With Boltzmann equation in PET-MAD, on a structure that the potential relaxed and DFT didn't, we obtain for hexagonal Mo1 N2 Zn1 [P63mc, no. 186] (temperature: 300) a ratio of coherences' conductivity κC to total lattice thermal conductivity at 300 K (Boltzmann equation, machine-learned force field) of 0.52 %, a MLIP-BTE ratio of four-phonon to total scattering for heat-conducting modes at T = 300 K of 5.9 %, a cutoff MFP giving half of the total lattice thermal conductivity at 300 K by the BTE with a machine-learned force field of 28.5 nm, an a-axis lattice thermal conductivity at 300 K (BTE, machine-learned potential) of 28.03 W/(m K), a κph,b (300 K, MLIP + BTE) of 28.03 W/(m K) and a κL along c at 300 K (MLIP-BTE) of 10.28 W/(m K).
Calculations on orthorhombic Ba2 Cu1 F6 [Cmce, no. 64] with r²SCAN+U+rVV10, with HSE06's ε∞ yield a static dielectric constant of 10.1.
Calculations on Mg2MnCu3Sb3 [Imm2] with r2SCAN meta-GGA yield a net magnetic moment μ of 0.00 μB/atom.
Calculations on monoclinic Np1 O4 Tl1 [P21/c, no. 14] with r2SCAN meta-GGA yield a net magnetic moment μ of 0.00 μB/atom.
Calculations on KMoOCl2F3 [P-1] with rev-vdW-DF2 yield a ΔEf of -2.20 eV per atom.
With r2SCAN meta-GGA, we obtain for ScTi3Mo3 [R-3] a ΔEf of 0.00 eV per atom.
Calculations on tetragonal Cu1 Fe2 Pt1 [P4/mmm, no. 123] with r2SCAN meta-GGA yield a net magnetic moment μ of 1.62 μB/atom.
With Boltzmann transport at a constant relaxation time (r²SCAN's bands fitted to HSE06's, with spin-orbit coupling), we obtain for trigonal S1 Sb1 [P-3m1, no. 164] a power factor S²σ at optimal electron doping at 300 K for a relaxation time of 10 fs of 6.1 μW/(cm K²), an n-type PF_max (best axis, 300 K, τ = 10 fs) of 9.3 μW/(cm K²), an undoped Seebeck coefficient at 300 K of -93 μV/K, a transport effective mass of electrons for n = 10²⁰ cm⁻³ at 300 K of 0.27 m₀, a thermopower at 300 K for electron doping of 10²⁰ cm⁻³ within the constant scattering time approximation of -36 μV/K and a hole conductivity effective mass m*c (p = 10²⁰ cm⁻³, T = 300 K) of 0.78 m₀.
Calculations on Y4ZnS3 [Pm-3m] with r2SCAN meta-GGA yield an average volume per atom of 22.1 Å3/atom.
Calculations on orthorhombic Ga2 Pd1 Tm1 [Cmcm, no. 63] with r2SCAN meta-GGA yield an average volume per atom of 17.8 Å3/atom. Measurements on it find a volume of 17.85 Å³/atom (diffraction).
With r2SCAN meta-GGA, we obtain for the (111) cubic Au2 Hf1 Sc1 surface [Fm-3m, no. 225] a work function Φ of 3.08 eV.
Calculations on hexagonal Al1 Be1 Zr1 [P-6m2, no. 187] with r²SCAN+rVV10 yield a ΔEf of -0.42 eV per atom.
With r2SCAN meta-GGA, we obtain for Mg6Sn2NH [Fm-3m] an average volume per atom of 17.0 Å3/atom.
With r²SCAN+rVV10, we obtain for orthorhombic Au3 Cs2 [Immm, no. 71] a ρ0λ of 33.8 10⁻¹⁶ Ω m², a ρ0λ along the optimal transport axis of 24.1 10⁻¹⁶ Ω m², a ρλ along the worst axis of 147.2 10⁻¹⁶ Ω m² and a current spin polarization P (majority minus minority) of 0.00 %.
With r²SCAN+rVV10, we obtain for monoclinic Ga1 Ge1 P1 Si1 [Cc, no. 9] a density ρ of 4.08 g/cm3 and a crystal binding energy relative to isolated atoms of 4.06 eV per atom.
With full matrix elements in PBEsol, on HSE06's bands, we obtain for chalcopyrite CuBS2 (carriers: holes) a hole mobility calculated with full matrix elements of 330 cm2/V·s.